Calculated properties

r²SCAN+U+rVV10 predicts that monoclinic NiCrBr4 in Pc has a density ρ of 4.76 g/cm³ and an energy relative to competing phases of 37 meV/atom.
r²SCAN gives tetragonal LiTi4CrBi2 in I4/mcm a formation energy per atom of -0.26 eV per atom.
r²SCAN+U gives orthorhombic Ni2PtO4 in Cmmm a largest atomic magnetic moment of 1.69 Bohr magnetons, a spontaneous magnetization of 0.00 T and a ferromagnetic stabilization energy relative to the lowest competing magnetic order of -84.3 meV per magnetic atom.
r²SCAN+U gives monoclinic Cu2NiSiO5 in C2/m a V/N of 11.2 Å³ per atom.
r²SCAN predicts that rhombohedral cobalt metatitanate (CoTiO3) in R3c has a V/N of 10.2 Å³ per atom. Experimentally, CoTiO3 (R-3) has a volume of 10.31 Å³/atom (diffraction).
PBE gives Heusler ScPd2Al in Fm-3m a shear modulus μ of 39.3 GPa and a Young's modulus of 107 GPa.
a study of an altermagnet's splitting in HSE06 (with r²SCAN's k-mesh correction) predicts that orthorhombic CoBrCl in Pmn21 has an average altermagnetic spin splitting (HSE06) of 0.048 eV.
r²SCAN gives Ba2Hg7Te8 in P422 a magnetization M of 0.00 μ_B/atom.
r²SCAN gives trigonal Ta6Zn17 in P-3m1 a formation energy per atom of -0.05 eV per atom.
HSE06 predicts that hexagonal KAlTiO4 in P63 has a theoretical smallest direct gap of 6.09 eV.
r²SCAN gives phenakite-type LiGaSiO4 a V/N of 11.6 Å³ per atom. Experimentally, it has a volume of 11.64 Å³/atom (diffraction).
HSE06 predicts that cubic CsBi2F7 in Fm-3m has a theoretical VBM–CBM gap of 2.39 eV.
r²SCAN+rVV10 gives BaPb3Br4F4 in P4mm a shear modulus μ of 20 GPa and a Young's modulus of 53 GPa.
r²SCAN predicts that K2B6H6 in Fm-3m has a formation energy per atom of -0.35 eV per atom.
vdW-DF3-opt2 gives monoclinic P2Se2S in Cm a magnetization M of 0.00 μ_B/atom.
HSE06 gives tetragonal Ba2InO3I in P4/nmm a theoretical smallest direct gap of 2.97 eV.
r²SCAN+rVV10 predicts that orthorhombic Cs3Au3As2 in Cmce has a formation energy per atom of -0.58 eV per atom.
HSE06 predicts that cubic RaZrS3 in Pm-3m has a theoretical smallest direct gap of 1.64 eV.
r²SCAN+U predicts that monoclinic NaMnPd2O6 in C2 (remark: the magnetic order is undecided) has a magnetization M of 0.40 μ_B/atom.
r²SCAN predicts that cubic Ac2AgSn in Fm-3m has a V/N of 32.9 Å³ per atom.
HSE06 predicts that RaPtI6 in F-43m has a theoretical VBM–CBM gap of 0.82 eV.
r²SCAN+U gives rhombohedral Cr7O12 in R3c a magnetization M of 0.95 μ_B/atom.
r²SCAN+U+rVV10 gives CuMnF5 in C2/c a formation energy per atom of -2.30 eV per atom.
r²SCAN+U+rVV10 predicts that rhombohedral Na3Cr4F12 in R-3 has a formation energy per atom of -2.85 eV per atom.
PBE gives tetragonal rubidium aluminate (RbAlO2) in I-42d a density ρ of 3.75 g/cm³, an energy relative to competing phases of -147 meV/atom and a cohesive energy per atom of 5.12 eV per atom.
HSE06+D3 gives orthorhombic Sn2OF2 in Amm2 a magnetization M of 0.00 μ_B/atom.
PBE gives LaMn2Al2B in P4/mmm (no spin) a theoretical VBM–CBM gap of 0.00 eV.
r²SCAN gives orthorhombic Lu3Cu4Ge4 in Immm a density ρ of 9.69 g/cm³, an energy relative to competing phases of -40 meV/atom, a cohesive energy per atom of 4.64 eV per atom and a DOS at the Fermi level of 0.18 per eV per atom.
r²SCAN+rVV10 gives monoclinic Hg3Au2S4 in C2/c a compression modulus of 34 GPa.
r²SCAN+rVV10 gives monoclinic Ni3UO6 in C2/m a largest atomic magnetic moment of 1.57 Bohr magnetons, a spontaneous magnetization of 0.00 T and a ferromagnetic stabilization energy relative to the lowest competing magnetic order of -7 meV per magnetic atom.
r²SCAN+U+rVV10 gives monoclinic AgMnO2 in C2/m a density ρ of 6.52 g/cm³ and an energy relative to competing phases of -2 meV/atom.
r²SCAN predicts that U5Ge4 in P63/mcm has a largest atomic magnetic moment of 2.70 Bohr magnetons, a spontaneous magnetization of 0.84 T, an absolute spin polarisation at the Fermi level of 76 % and a ferromagnetic stabilization energy relative to the lowest competing magnetic order of 28 meV per magnetic atom.